| Formula | Symmetry | System | Functional | Remark | Result | measured |
|---|---|---|---|---|---|---|
| HfZrVS6 | R3 | - | PBEsol+DMFT | - | largest long-lived d-shell local moment in the paramagnetic state 1.048 μ_B; maximum instantaneous local moment of a d shell 1.909 μ_B; quasi-particle mass in units of the bare band mass 1.930 | - |
| Ir4MnLa2As3 | P-4m2 | - | LDA | not the ground state | near-Fermi-level density of states (DOS, window half-width ≈ 0.2 eV) 0.555 states/eV per atom; spin polarization P close to the Fermi level 12.53 %; largest atomic spin magnetic moment 2.000 μ_B | - |
| Pb2Sr3Ba3SbGe3 | C2 | - | HSE12s+SOC | - | near-Fermi-level density of states (DOS, window half-width ≈ 0.4 eV) 0.452 states/eV per atom | - |
| Fe2AlGe | Fmm2 | no spin | PBEsol | - | near-Fermi-level density of states (DOS, window half-width ≈ 0.4 eV) 0.903 states/eV per atom; relative energy vs. the run started from ferromagnetic order 0.17 meV per Fe atom | - |
| TaNaO3 | Cmcm | - | PBEsol | - | computed direct band gap 2.397 eV | TaNaO3 (orthorhombic perovskite, Pnma): band gap 4.0 eV |
| HfAuNi4 | F-43m | - | PET-OMat-S (machine-learned potential) | - | VRH shear modulus G 89.00 GPa; polycrystalline Young's modulus (Hill) 231.1 GPa; C11 291.5 GPa; C12 140.2 GPa; C44 99.22 GPa; Hill-averaged Poisson ratio 0.298 | - |
| HgCaAs | C2/m | - | SevenNet-l3i5+D3(BJ) (machine-learned potential) | - | lowest ω_opt(Γ) (< 0 if imaginary) 43.50 1/cm | - |
| In6CN2 | C2/m | - | vdW-DF3-opt1 | - | near-Fermi-level density of states (DOS, window half-width ≈ 0.2 eV) 0.238 states/eV per atom | - |
| Al3Zr2 | Fdd2 | -3% equibiaxial strain in (001), other strain components zero | rVV10 | - | near-Fermi-level density of states (DOS, window half-width ≈ 0.2 eV) 0.546 states/eV per atom; strain energy Es 30.66 meV/atom; ⟨σ∥⟩ (tension positive) -9.453 GPa | - |
| C13H17F2N5O2Pt | P-1 | - | rVV10 | - | mean atomic volume 9.4 Å3/atom | - |
| Ba2SiTeSe3 | P2_1/m | - | r2SCAN | - | mean atomic volume 32.4 Å3/atom | - |
| SiO2 | P6_322 | ε_[1-100] = -3%, uniaxial | SCAN | doubtful: the cells may differ in a second way, such as a distortion that only some of them made, so their differences needn't come from the stated change | hole effective mass mh* harmonically averaged over directions 1.955 m₀ | - |
| Sn3InAg4Ba2 | P-4m2 | - | PBEsol | - | incompressibility 58 GPa | - |
| ordered Cd0.75Mg0.25S0.5Se0.5 | Cmmm | ε_[010] = +0.5%, uniaxial | r2SCAN | - | mean atomic volume 21.2 Å3/atom | - |
| AgCu4Pd | F-43m | - | rMS-RPBEl | - | near-Fermi-level density of states (DOS, window half-width ≈ 0.2 eV) 0.409 states/eV per atom | - |
| GaNiPtIr | P4/nmm | - | MACE-MPA-0 (machine-learned potential) | - | VRH shear modulus G 67.83 GPa; polycrystalline Young's modulus (Hill) 184.6 GPa; C11 298.8 GPa; C12 177.4 GPa; C13 196.6 GPa; C33 252.1 GPa | - |
| NdMgPO | R-3m | +1.6% biaxial strain in the (11-20) plane, other dimensions held | HSE06 | - | largest atomic spin magnetic moment 2.825 μ_B | - |
| Ru3UB2 | P6/mmm | - | PET-OMat-S (machine-learned potential) | - | mean atomic volume 13.0 Å3/atom | volume 12.81 Å³/atom (diffraction) |
| AuAgRb8Br6 | Immm | constrained to the Cs8AgAuBr6 lattice | r2SCAN | - | computed direct band gap 2.508 eV | - |
| Zn2MgO3 | I-4m2 | - | LDA | - | computed direct band gap 1.417 eV | Zn2MgO3 (alloy, P63mc): band gap 3.99 eV (film, optical transmission) |
| Sn7BaP10 | P1 | - | PET-MAD-S 1.6+D3(BJ) (machine-learned potential) | - | mean atomic volume 25.9 Å3/atom | - |
| epsilon-Fe3C | - | -2.25% isotropic strain within the (0001) plane | LDA | - | magnetization M 1.27 μB/atom | unstrained Fe3C (cementite, Pnma): saturation moment per atom 1.2 μB (291 K, average per Fe atom at 18 C) |
| Mn3NbHf2 | R-3m | - | PBEsol | - | lowest ω_opt(Γ) (< 0 if imaginary) 110.3 1/cm | - |
| AuNi4Tb | F-43m | - | PBEsol | - | heat of formation -0.41 eV/atom | - |
| Pt2MoSe4Te2 | Cm | - | PBEsol+DMFT | - | largest long-lived d-shell local moment in the paramagnetic state 0.648 μ_B; maximum instantaneous local moment of a d shell 1.887 μ_B; quasi-particle mass in units of the bare band mass 1.391 | - |
| Ca2BaNP | P4/mmm | - | PET-OMAD-S (machine-learned potential) | - | heat of formation -0.88 eV/atom | - |
| alpha-Ta2C | P-3m1 | +3% biaxial strain in the (11-20) plane, other dimensions held | r2SCAN | doubtful | average vF 4.212 10⁵ m/s | - |
| Al2Cr3HfC2 | P3m1 | - | MS-PBEl | - | heat of formation -0.13 eV/atom | - |
| CdLi4N2 | C2/m | - | PBEsol | doubtful: it relaxed to a cell whose proportions differ from the given one's by over 8% | hole effective mass mh* harmonically averaged over directions 1.163 m₀; VRH shear modulus G 42.49 GPa; polycrystalline Young's modulus (Hill) 105.3 GPa; C11 122.4 GPa; C12 24.96 GPa | - |
| SnZnCu2Se4 | Pmn2_1 | - | BEEF-vdW | - | spectral reflectance at 589 nm 29.74 %; refractive index at 589 nm 3.143; 589 nm extinction coefficient 0.854; refractive index at 193 nm 1.873; 193 nm extinction coefficient 2.157 | - |
| Al2In4NAs5 | P3m1 | P = 1.5 GPa | r2SCAN | - | relative volume variation -2.068 % | - |
| In4BP5 | R3m | - | PET-OMAD-S (machine-learned potential) | - | lowest ω_opt(Γ) (< 0 if imaginary) 39.33 1/cm | - |